{"formula": "zeta-dimanganese nitride", "xc": "HSE", "remark": "doubtful: it relaxed to a cell whose proportions differ from the given one's by over 8%", "mean atomic volume [A^3/atom]": 13.5}
{"formula": "Au2CuSn", "sg": "R3m", "xc": "HSE", "mean atomic volume [A^3/atom]": 19.1}
{"formula": "Fe6CoNi5", "sg": "P2/m", "case": "at p = 3 GPa", "xc": "EAM (force field)", "mean atomic volume [A^3/atom]": 11.1}
{"formula": "Lu2MoO6", "sg": "I-42m", "xc": "HSE", "mean atomic volume [A^3/atom]": 13.7}
{"formula": "KCaSn2O6", "sg": "Cmmm", "xc": "r²SCAN", "mean atomic volume [A^3/atom]": 13.2}
{"formula": "Pd7Pb", "sg": "Fm-3m", "case": "at p = 4 GPa", "xc": "HSE", "mean atomic volume [A^3/atom]": 15.5}
{"formula": "V11Mn", "sg": "Immm", "xc": "GGA-PBEsol", "mean atomic volume [A^3/atom]": 12.7}
{"formula": "KF2H", "sg": "R-3m", "xc": "r2SCAN+rVV10", "mean atomic volume [A^3/atom]": 16.6, "experiment": "KF2H (I4/mcm): volume = 13.68 Å³/atom (diffraction)"}
{"formula": "RhIn2", "sg": "Fm-3m", "xc": "AM05", "mean atomic volume [A^3/atom]": 20.7}
{"formula": "TiNbGaC", "sg": "P-6m2", "xc": "r²SCAN", "mean atomic volume [A^3/atom]": 13.9}
{"formula": "RhCu3Al3", "sg": "R3m", "xc": "r²SCAN", "mean atomic volume [A^3/atom]": 13.3}
{"formula": "NaCu3S2", "sg": "R-3m", "xc": "GGA-PBEsol", "mean atomic volume [A^3/atom]": 16.1}
{"formula": "selenium monosulfide", "sg": "P1", "case": "at p = 3 GPa", "xc": "HSE06+D3", "mean atomic volume [A^3/atom]": 23.1}
{"formula": "lead-tin yellow type I", "sg": "Pnma", "xc": "r²SCAN", "mean atomic volume [A^3/atom]": 18.4}
{"formula": "Mn3As", "sg": "Pm-3n", "xc": "GGA-PBEsol", "mean atomic volume [A^3/atom]": 11.2}
{"formula": "HgBeP", "sg": "P63/mmc", "xc": "optPBE-vdW", "mean atomic volume [A^3/atom]": 18.7}